Ba3Si2 (space group P43212) by PBE+D3(BJ) (remark: without LO-TO splitting) -> highest zone-center phonon frequency 343 cm⁻¹
L10 PtPd by GGA-PBEsol (remark: without LO-TO splitting) -> highest zone-center phonon frequency 215 cm⁻¹
Mg4NAsCl2 (space group I-4m2) by PET-OMAD-S (machine-learned potential) (remark: without LO-TO splitting) -> highest zone-center phonon frequency 630 cm⁻¹
LuTbCr4 (space group F-43m) by SevenNet-0 (machine-learned potential) (remark: without LO-TO splitting) -> highest zone-center phonon frequency 181 cm⁻¹
InGaTe2 (space group I4/mcm), +3.6% biaxial strain in the (001) plane, other dimensions held by GGA-PBEsol (remark: without LO-TO splitting) -> highest zone-center phonon frequency 216 cm⁻¹
hexagonal-diamond Ge (space group P6_3/mmc), +3.6% biaxial (0001) strain at constant perpendicular cell length by Tersoff (force field) (remark: without LO-TO splitting) -> highest zone-center phonon frequency 310 cm⁻¹ [experimental value: unstrained Ge (4-layer polytype, P63/mmc): highest zone-centre phonon 299 cm⁻¹ (powder, Raman)]
marcasite FeTe2 (space group Pnnm), +2% strain along [010], no Poisson relaxation by PET-OMat-S (machine-learned potential) (remark: without LO-TO splitting) -> highest zone-center phonon frequency 251 cm⁻¹
rock-salt LaAs (space group Fm-3m), +1% uniaxial strain along [110] by GGA-PBEsol (remark: without LO-TO splitting) -> highest zone-center phonon frequency 132 cm⁻¹
BaPbZr2O6 (space group Cm) by MACE-MPA-0 (machine-learned potential) (remark: without LO-TO splitting) -> highest zone-center phonon frequency 701 cm⁻¹
alpha-quartz SiO2 (space group P3221) by GGA-PBEsol (remark: without LO-TO splitting) -> highest zone-center phonon frequency 1140 cm⁻¹ [experimental value: highest zone-centre phonon 1157 cm⁻¹ (1.5 K, infrared reflectivity fit)]
La2PbSnS6 (space group P2_1/c) by PET-OMat-S (machine-learned potential) (remark: without LO-TO splitting) -> highest zone-center phonon frequency 272 cm⁻¹
GeTeO4 (space group Cmmm) by GGA-PBEsol (remark: without LO-TO splitting) -> highest zone-center phonon frequency 684 cm⁻¹
δ-NbN, lattice fixed to that of HfN by GGA-PBEsol (remark: without LO-TO splitting) -> highest zone-center phonon frequency 308 cm⁻¹
InGaAsSb (space group P3m1), +1.5% [0001]/[1-100] shear strain by CHGNet 0.3.0 (machine-learned potential) (remark: without LO-TO splitting) -> highest zone-center phonon frequency 150 cm⁻¹
rock-salt ScSb (space group Fm-3m), lattice fixed to that of ScBi by GGA-PBE (remark: without LO-TO splitting) -> highest zone-center phonon frequency 176 cm⁻¹
hcp Y (space group P63/mmc), -0.75% uniaxial strain along [11-20] by r2SCAN meta-GGA (remark: without LO-TO splitting) -> highest zone-center phonon frequency 158 cm⁻¹
ReSSe (space group P-6m2) by PBE+D3(BJ) (remark: without LO-TO splitting) -> highest zone-center phonon frequency 341 cm⁻¹
ScBCO, 2D form by DFT-LDA (remark: without LO-TO splitting) -> highest zone-center phonon frequency 746 cm⁻¹
CsCl-type RbBr by r2SCAN meta-GGA (remark: without LO-TO splitting) -> highest zone-center phonon frequency 80 cm⁻¹ [experimental value: RbBr (Fm-3m): highest zone-centre phonon 88 cm⁻¹ (film, far-infrared transmission)]
zinc-blende AlP, -2.4% biaxial strain parallel to (110) by GFN1-xTB (tight binding) (remark: without LO-TO splitting) -> highest zone-center phonon frequency 400 cm⁻¹ [experimental value: unstrained AlP (zincblende, F-43m): zone-centre TO phonon 54.5 meV]
NbWS2Se2 (space group P-6m2) by GFN1-xTB (tight binding) (remark: without LO-TO splitting) -> highest zone-center phonon frequency 433 cm⁻¹
KYSn2O6 (space group Fm-3m) by MACE-MPA-0 (machine-learned potential) (remark: without LO-TO splitting) -> highest zone-center phonon frequency 814 cm⁻¹
Pb5S2SeTe2 (space group I4mm) by MACE-MPA-0 (machine-learned potential) (remark: without LO-TO splitting) -> highest zone-center phonon frequency 238 cm⁻¹
GaAl3N4 (space group P-43m), +3.6% [001]/[110] shear strain by CHGNet 0.3.0 (machine-learned potential) (remark: without LO-TO splitting) -> highest zone-center phonon frequency 651 cm⁻¹